First-principles data

PET-OMAD-S (machine-learned potential) run on Al8 Cu1 Mo2 Ru1 (Pmm2, No. 25) finished: lowest optical phonon at the zone centre (negative if imaginary) = 38.89 cm⁻¹
DFT-PBE run on wurtzite CuCl (P63mc, No. 186), uniaxial strain ∥ [1-100]: -1.6% finished: lowest optical phonon at the zone centre (negative if imaginary) = 35.61 cm⁻¹
PBE+D3(BJ) run on Ga1 In3 S2 Se2 (P3m1, No. 156) finished: lowest optical phonon at the zone centre (negative if imaginary) = 18.94 cm⁻¹
DFT-PBEsol run on GaAlAsSb (R3m), +2.25% shear strain between [0001] and [1-100] finished: lowest optical phonon at the zone centre (negative if imaginary) = 48.21 cm⁻¹
DFT-PBEsol run on Mg1 O3 Si1 (Cm, No. 8) finished: lowest optical phonon at the zone centre (negative if imaginary) = 33.91 cm⁻¹, mean electronic relative permittivity = 3.275, long-wavelength refractive index (mean over directions) = 1.810 [observed: Mg1 O3 Si1 (Pbca): electronic permittivity 2.69 (along b, 60 K, polarised infrared reflectance); Mg1 O3 Si1 (clinoenstatite): refractive index 1.66 (at 589 nm, single value)]
DFT-PBEsol run on Al5 As1 P4 (I-4, No. 82), (001) plane strained biaxially by -3% finished: lowest optical phonon at the zone centre (negative if imaginary) = 131.9 cm⁻¹, mean electronic relative permittivity = 8.585, long-wavelength refractive index (mean over directions) = 2.930
Stillinger-Weber (force field) run on Cd3 Se4 Zn1 (Pm, No. 6), at a pressure of 8 GPa finished: lowest optical phonon at the zone centre (negative if imaginary) = 75.45 cm⁻¹
DFT-PBEsol run on tetragonal SrSnO3 (I4/mcm) finished: lowest optical phonon at the zone centre (negative if imaginary) = -84.77 cm⁻¹, mean electronic relative permittivity = 4.420, long-wavelength refractive index (mean over directions) = 2.102
MACE-MPA-0 (machine-learned potential) run on As1 B1 In2 P2 (Imm2, No. 44) finished: lowest optical phonon at the zone centre (negative if imaginary) = 69.21 cm⁻¹
DFT-PBEsol run on S1 Se1 Zn2 (R3m, No. 160) finished: lowest optical phonon at the zone centre (negative if imaginary) = 60.92 cm⁻¹
SevenNet-0+D3(BJ) (machine-learned potential) run on cubic KNbO3, (110) plane strained biaxially by -2.25% finished: lowest optical phonon at the zone centre (negative if imaginary) = -189.6 cm⁻¹
DFT-PBE run on Hf1 S2, isolated sheet, +0.75% in-plane biaxial strain finished: lowest optical phonon at the zone centre (negative if imaginary) = 140.3 cm⁻¹